Calculated properties

According to PBE0, CuNbO3 in P21/c has a theoretical band gap of 2.6 eV. When CuNbO3 (C2/m) is measured, the band gap is 2.0 eV.
According to DFT-PBEsol, Zr$_{2}$WHfSi$_{4}$ in Pmm2 has a formation energy of -0.4 eV/atom.
At the rVV10 level, C$_{10}$H$_{10}$Au$_{2}$Cl$_{2}$N$_{2}$Se$_{2}$ in P$\bar{1}$ (remark: doubtful) shows an effective mass of electrons of 4.74 m_0.
According to DFT-PBEsol, PtCu5Al4 in P3m1 (-1.2% biaxial strain in the (0001) plane) has an atomic volume of 13 Å^3/atom.
According to DFT-PBEsol, Cu$_{3}$Ag$_{2}$Co in P3m1 has an atomic volume of 13 Å^3/atom.
According to HSE06+BSE, ULi$_{6}$O$_{6}$ in R$\bar{3}$m ([1$\bar{1}$00] axis strained uniaxially by +1%) (remark: doubtful) has a ground-state direct-exciton binding energy of 2.253 eV.
According to DFT-HSE06, GeSc4STe6 in P-3m1 has a theoretical band gap of 0.6 eV.
At the MS1 level, In$_{2}$Sc$_{6}$ON in P4/mmm shows an atomic volume of 18 Å^3/atom.
According to DFT-HSE06, Y$_{2}$S$_{3}$ in P$\bar{3}$m1 has a single-crystal elastic constant C33 of 82.82 GPa, a single-crystal elastic constant C44 of 41.83 GPa, a Poisson's ratio (Voigt–Reuss–Hill average) of 0.397, a speed of sound (longitudinal, polycrystalline) of 4.880 km s⁻¹, a transverse acoustic velocity v$_{T}$ in polycrystalline form of 2.018 km s⁻¹ and an elastic-constant Debye temperature T$_{D}$ of 237.9 K.
At the DFT (LDA) level, CoCu2 in P-3m1 (-1.5% biaxial strain in the (0001) plane) shows a net spin moment of 0.4 Bohr magnetons per atom.
According to SevenNet-l3i5 (machine-learned potential), GaLuH$_{4}$F$_{2}$ in I4/mmm has a formation energy of -1.2 eV/atom.
At the DFT-r2SCAN level, Mo$_{2}$Ta$_{3}$Nb$_{4}$ in P$\bar{3}$m1 shows a theoretical band gap of 0.0 eV.
At the SevenNet-l3i5 (machine-learned potential) level, Ga$_{2}$HgS$_{2}$Se$_{2}$ in P1 (remark: without LO-TO splitting) shows a highest Γ-point phonon frequency of 322 1/cm.
According to r2SCAN+D3(BJ), NiAs-type AlAs in P6$_{3}$/mmc (+2% (0001) biaxial strain) has an atomic volume of 18 Å^3/atom. As measured, unstrained AlAs (F-43m) has a volume of 22.67 Å³/atom (diffraction).
According to GFN1-xTB (tight binding), GeC in P63/mmc (-2.4% uniaxial strain along [0001]) (remark: doubtful: it relaxed to a cell whose proportions differ from the given one's by over 8%; without LO-TO splitting) has a highest Γ-point phonon frequency of 808 1/cm.
At the DFT-r2SCAN level, Al$_{4}$CuIr$_{3}$ in Pmmm shows a formation energy of -0.8 eV/atom.